Crystal, Symmetry, System, measured, Functional, Remark, Result
KGeCl3, P21/m, "Sb substituting for Ge, 1 in 6", -, LDA, -, theoretical maximum gap around the Fermi energy 1.665 eV; theoretical energy gap between occupied and unoccupied states 0.489 eV
zircon-type lutetium orthovanadate, I41/amd, "indium dopant on a lutetium site, 1 of 6 replaced", undoped LuVO4 (I41/amd): band gap 3.8 eV (single crystal), PBEsol, -, theoretical maximum gap around the Fermi energy 2.948 eV; theoretical energy gap between occupied and unoccupied states 2.948 eV
silver aluminum telluride, I-42d, "bismuth dopant on a tellurium site, 1 of 16 replaced", "undoped AgAlTe2 (chalcopyrite, I-42d): band gap 2.27 eV (direct)", SCAN+rVV10, "doubtful: the run may have ended in a false, metastable or unconverged electronic or spin state", theoretical maximum gap around the Fermi energy 1.143 eV; theoretical energy gap between occupied and unoccupied states 0.000 eV
MgCdGe2P4, I-4, "silicon dopant on a phosphorus site, 1 of 16 replaced", -, HSE06, -, theoretical maximum gap around the Fermi energy 0.953 eV; theoretical energy gap between occupied and unoccupied states 0.798 eV; net spin magnetic moment per cell 1 μ_B; max. atomic spin moment ms 0.284 μ_B
rubidium carbodiimide, C2/m, "silicon dopant on a carbon site, 1 of 7 replaced", -, HSE06, -, theoretical maximum gap around the Fermi energy 2.910 eV; theoretical energy gap between occupied and unoccupied states 2.910 eV
LiLaC2N4, P21/m, "cadmium dopant on a lithium site, 1 of 4 replaced", -, HISS, -, theoretical maximum gap around the Fermi energy 3.628 eV; theoretical energy gap between occupied and unoccupied states 0.000 eV
HfPtS2Se2, P-3m1, "neutral platinum antisite on the sulfur site, supercell size: 24 atoms", -, HSEsol, -, theoretical maximum gap around the Fermi energy 1.484 eV; theoretical energy gap between occupied and unoccupied states 1.484 eV
SrTa2O6, Pnma, -, "band gap 4.4 eV (powder, diffuse-reflection absorption spectroscopy)", evGW0@r²SCAN, -, theoretical maximum gap around the Fermi energy 5.108 eV; theoretical energy gap between occupied and unoccupied states 5.108 eV
Ga2Al2TeSe3, P3m1, "neutral vacant aluminum site (site 2 of 4), supercell size: 48 atoms", -, LDA, -, theoretical maximum gap around the Fermi energy 0.418 eV; theoretical energy gap between occupied and unoccupied states 0.000 eV
MgCdSe2, P-4m2, "antimony dopant on a selenium site, 1 of 16 replaced", -, DD-r²SCANH, doubtful, theoretical maximum gap around the Fermi energy 1.365 eV
GeBi2Te4, R-3m, -, band gap 0.2 eV (0 K), CAM-B3LYP, doubtful: the result may have an error that comes from the set-up or the analysis, theoretical maximum gap around the Fermi energy 2.824 eV; theoretical energy gap between occupied and unoccupied states 2.824 eV
CdZn7S6Se2, P1, "tellurium dopant on a selenium site (next to 4 Zn), 1 of 4 replaced", -, DD-RSH-CAM+SOC, -, theoretical maximum gap around the Fermi energy 2.812 eV; theoretical energy gap between occupied and unoccupied states 2.812 eV
wurtzite GaN, P63mc, "Cl substituting for N, 5.56% Cl", "undoped GaN (wurtzite, P63mc): band gap 3.4 eV (optical)", HSE06, -, theoretical maximum gap around the Fermi energy 2.471 eV; theoretical energy gap between occupied and unoccupied states 0.000 eV
In8P3As5, P3m1, -, -, HSE06, -, theoretical maximum gap around the Fermi energy 0.686 eV; theoretical energy gap between occupied and unoccupied states 0.686 eV
In2AlAsSb2, Pm, "neutral vacant indium site (site 2 of 4), supercell size: 24 atoms", -, HSE06, -, theoretical maximum gap around the Fermi energy 0.221 eV; theoretical energy gap between occupied and unoccupied states 0.000 eV
body-centered tetragonal niobium dioxide, I41/a, -, band gap 0.88 eV, r²SCAN, -, theoretical maximum gap around the Fermi energy 0.704 eV; theoretical energy gap between occupied and unoccupied states 0.704 eV